We ran r²SCAN on ZrTaAlC (P-3m1) and found that its calculated band-gap energy (incl. SOC) is 0.00 eV.

When SrSb3Se6 (P21/m) is calculated with HSE06, the calculated band-gap energy (incl. SOC) is 0.00 eV.

We ran r²SCAN on Pt2GaBi (P21/m) and found that its calculated band-gap energy (incl. SOC) is 0.00 eV.

When potassium pentadecaphosphide (P-1) is calculated with HSE06, the calculated band-gap energy (incl. SOC) is 1.99 eV. When it is measured, the band gap is 1.8 eV (single crystal, photoluminescence band peak).

We ran HSE06 on Y8GeTe3Se3 (R-3m) and found that its calculated band-gap energy (incl. SOC) is 0.00 eV.

When Au5In2Ge (P1) is calculated with r²SCAN, the calculated band-gap energy (incl. SOC) is 0.00 eV.

When CoBi3 (P21/c) is calculated with r2SCAN+rVV10, the calculated band-gap energy (incl. SOC) is 0.00 eV. When CoBi3 (Pnma) is measured, the band gap is 0 eV (a metal, no gap).

We ran r²SCAN on NiInBi (F-43m) and found that its calculated band-gap energy (incl. SOC) is 0.00 eV.